Calculated properties

strontium hafnium phosphide SrHfP₂ [R3̄m] | r2SCAN | bulk modulus B0: 83 GPa
barium gallium silicide Ba₂Ga₇Si [P4̄m2] | r2SCAN | bulk modulus B0: 56 GPa
manganese tin carbide Mn₃SnC [Pm3̄m] | r2SCAN | bulk modulus B0: 94 GPa
barytocalcite BaCa(CO₃)₂ | r2SCAN | bulk modulus B0: 64 GPa [experiment: bulk modulus = 57 GPa (barytocalcite, monoclinic, single crystal, 300 K, high-pressure single-crystal and powder XRD)]
Na3ScF6 [P21/c] | r2SCAN | bulk modulus B0: 49 GPa [experiment: bulk modulus = 46 GPa (single crystal, high-pressure single-crystal X-ray diffraction)]
KSn₂(PO₄)₃ [R3̄c] | r2SCAN | bulk modulus B0: 131 GPa
Ta4WRu [P4/mmm] | r2SCAN | bulk modulus B0: 245 GPa
BaAg₂GeTe₄ [I222] | r2SCAN+rVV10 | bulk modulus B0: 30 GPa